DFT results

PBE gives titanium oxide (Ti₄O₅) in No. 87 (at 6 GPa) a length of lattice vector a of 6.571 Å, a c lattice constant of 4.140 Å, a theoretical density of 5.043 g/cm3, a ⟨d_NN⟩ of 2.029 Å, a shortest center-to-vertex distance in the Ti coordination polyhedron of 1.997 Å and a maximum first-shell Ti–neighbour separation r_max of 2.134 Å. In experiments on TiO1.25 (I4/m) at ambient pressure, a = 6.594 Å (ordered tetragonal superstructure, long annealed at 700 and 400 C).

PBE predicts that Ga8As5Sb3 in Cm has a length of lattice vector a of 13.90 Å, a length of lattice vector b of 4.196 Å, a c lattice constant of 14.52 Å, a theoretical density of 5.168 g/cm3, a ⟨d_NN⟩ of 2.524 Å and a β angle of the conventional unit cell of 100.1 degrees.

PBE+U gives lithium nickel tungsten oxide (Li₂NiW₂O₈) in No. 2 a length of lattice vector a of 5.031 Å, a length of lattice vector b of 5.671 Å and a c lattice constant of 5.882 Å. Measurements on it find a = 4.903, b = 5.597, c = 5.836 Å (powder XRD, on the paper's own axes).

r2SCAN gives IrCu2Al in R3m (at 2.5 GPa) a length of lattice vector a of 4.104 Å, a c lattice constant of 20.74 Å, a theoretical density of 11.40 g/cm3 and a ⟨d_NN⟩ of 2.458 Å.

PBE predicts that AgCu₄As₃S₄ in No. 6 (at 8 GPa) has a length of lattice vector a of 5.050 Å, a length of lattice vector b of 3.717 Å, a c lattice constant of 11.27 Å, a theoretical density of 5.658 g/cm3, a ⟨d_NN⟩ of 2.256 Å and a shortest center-to-vertex distance in the S coordination polyhedron of 2.188 Å.

PBE+D3(BJ) predicts that ordered In₀.₅Ga₀.₅Se₀.₅Te₀.₅ in No. 160 (+1.5% biaxial strain in the (0001) plane) has a length of lattice vector a of 4.120 Å, a c lattice constant of 24.58 Å, a theoretical density of 5.391 g/cm3, a ⟨d_NN⟩ of 2.657 Å, a shortest center-to-vertex distance in the Se coordination polyhedron of 2.684 Å and a maximum first-shell Se–neighbour separation r_max of 2.684 Å.

r2SCAN predicts that gallium phosphide (GaP) in No. 166 has a length of lattice vector a of 3.841 Å, a c lattice constant of 19.11 Å, a theoretical density of 4.111 g/cm3 and a ⟨d_NN⟩ of 2.288 Å. In experiments on GaP (F-43m), the density is 4.14 g/cm³.

PBE predicts that gallium aluminum oxide (GaAlO₃) in No. 161 has a length of lattice vector a of 4.937 Å, a c lattice constant of 13.34 Å, a theoretical density of 5.120 g/cm3 and a ⟨d_NN⟩ of 1.901 Å.

r2SCAN gives gold tin antimonide (Au₄SnSb) in No. 146 (at 2 GPa) a length of lattice vector a of 5.529 Å, a c lattice constant of 13.88 Å, a theoretical density of 13.94 g/cm3, a ⟨d_NN⟩ of 2.851 Å, a shortest center-to-vertex distance in the Sb coordination polyhedron of 2.843 Å and a maximum first-shell Sb–neighbour separation r_max of 3.602 Å.

PBE gives Li₂PbSn intermetallic in No. 123 a length of lattice vector a of 4.967 Å, a c lattice constant of 3.502 Å, a theoretical density of 6.530 g/cm3 and a ⟨d_NN⟩ of 3.039 Å.

r2SCAN predicts that BiAlO3 in R3m (-2.4% biaxial strain in the (0001) plane) has a length of lattice vector a of 5.240 Å, a c lattice constant of 6.763 Å, a theoretical density of 8.795 g/cm3, a ⟨d_NN⟩ of 1.929 Å and a strain perpendicular to the (0001) plane of 0.679 %. In the lab, unstrained BiAlO3 (perovskite, R3c) shows a density of 8.201 g/cm³ (from unit-cell volume).

PBEsol predicts that orthorhombic InS in No. 58 has a length of lattice vector a of 4.383 Å, a length of lattice vector b of 10.68 Å, a c lattice constant of 3.949 Å, a theoretical density of 5.279 g/cm3, a ⟨d_NN⟩ of 2.516 Å and a shortest center-to-vertex distance in the S coordination polyhedron of 2.516 Å. In experiments on it, a = 4.451, b = 10.65, c = 3.946 Å (orthorhombic, single crystal, 275 K, single-crystal X-ray diffraction, on the paper's own axes) and the density is 5.2 g/cm³ (orthorhombic, 298 K).

PBEsol predicts that KMgBi intermetallic in No. 129 has a length of lattice vector a of 4.865 Å, a c lattice constant of 8.365 Å, a theoretical density of 4.569 g/cm3 and a ⟨d_NN⟩ of 3.203 Å. In experiments on it, a = 4.881, c = 8.382 Å.

PBEsol predicts that lanthanum yttrium oxide (LaYO₃) in No. 156 (+3% uniaxial strain along [11-20]) has a length of lattice vector a of 3.753 Å, a c lattice constant of 5.894 Å, a theoretical density of 6.223 g/cm3, a ⟨d_NN⟩ of 2.292 Å, a shortest center-to-vertex distance in the La coordination polyhedron of 2.326 Å and a maximum first-shell La–neighbour separation r_max of 2.620 Å.

PBEsol gives ordered In₀.₂₅Ga₀.₅Sc₀.₂₅N in No. 156 a length of lattice vector a of 3.343 Å, a c lattice constant of 10.81 Å, a theoretical density of 5.635 g/cm3, a ⟨d_NN⟩ of 1.999 Å, a shortest center-to-vertex distance in the Ga coordination polyhedron of 1.937 Å and a maximum first-shell Ga–neighbour separation r_max of 2.017 Å.

PBEsol predicts that Mg2LaNi9 in R-3m (+0.5% biaxial strain in the (0001) plane) has a length of lattice vector a of 4.858 Å, a c lattice constant of 23.36 Å, a theoretical density of 7.467 g/cm3, a ⟨d_NN⟩ of 2.484 Å, a shortest center-to-vertex distance in the Ni coordination polyhedron of 2.368 Å and a maximum first-shell Ni–neighbour separation r_max of 2.447 Å. In the lab, unstrained Mg2LaNi9 (R-3m) shows a density of 7.11 g/cm³. In the lab, unstrained Mg2LaNi9 (PuNi3 type, R-3m) shows a = 4.923 Å.